Computed values

crystal; space group; system; method; computed smallest direct gap [eV]; observed
CdInAlO4; R3m; -; PBE0; 3.217; -
HfSiO4 (hafnium(IV) silicate); P-4m2; using the HfTiO4 cell parameters; PBEsol; 1.142; -
ordered Sc0.25In0.5Al0.25N; C2/m; -; r2SCAN; 2.354; -
ordered PbCdS1.75Se0.25; Cm; +2.4% uniaxial strain parallel to [001]; PBE0@PBE; 3.072; -
SSeW; P-3m1; shear strain of +1.5% between the [1-100] and [11-20] directions; GFN1-xTB (tight binding); 2.063; SSeW (alloy, P63/mmc): optical gap = 1.77 eV (1 layer, micro-photoluminescence peak)
ordered MoS1.5Te0.5; -; atomically thin sheet, +3% in-plane biaxial strain; HSE06@PBE; 1.707; -
YInN2; R-3m; at 4.5 GPa; HSE06@PBE; 3.290; -
NaNbO3 (sodium metaniobate); R3m; (11-20) biaxial strain, ε = +2.4%; LDA; 3.228; unstrained NaNbO3 (Pbcm): smallest direct gap = 4.45 eV (295 K, spectroscopic ellipsometry)
CdSe3Si; Cm; at a pressure of 1.5 GPa; optB86b-vdW; 0.404; -
cotunnite-type SnCl2; Pnma; -; r²SCAN+rVV10; 3.592; band gap = 3.9 eV (300 K, diffuse reflectance)
rock-salt NaF; Fm-3m; +1% biaxial strain in the (001) plane; r2SCAN; 7.312; unstrained NaF (Fm-3m): band gap = 11.5 eV
Pb3S4Zn; R-3m; -; MS2; 0.529; -
Sb2Se2Te; -; atomically thin sheet; HSE06@PBE; 1.336; -
BiSb3Se3Te3; R3m; (001) biaxial strain, ε = -1.5%; HSEsol; 0.274; -
AlBN2; P-6m2; -; HSEsol; 3.580; -
lambda-Ta2O5; Pbam; at 10 GPa; PBE; 2.286; Ta2O5 (Amm2) at ambient pressure: band gap = 4.0 eV (powder, diffuse reflectance)